Computed values

According to DFT (PBEsol), rhombohedral Ni3Fe intermetallic (#166) has a volume of 10.6 A^3/atom. Experimentally, Ni3Fe (Pm-3m) has a volume of 11.14 Å³/atom (diffraction).
According to GLLB-SC, InAlN2 (P3m1) (+1.5% uniaxial strain along [1-100]) has a calculated band gap Eg of 2.03 eV. Experimentally, Al0.5In0.5N (alloy, wurtzite, P63mc) has an optical gap of 2.56 eV (film, sputtered on sapphire, degenerate n-type 10^20-10^21 cm-3, Burstein-Moss shifted).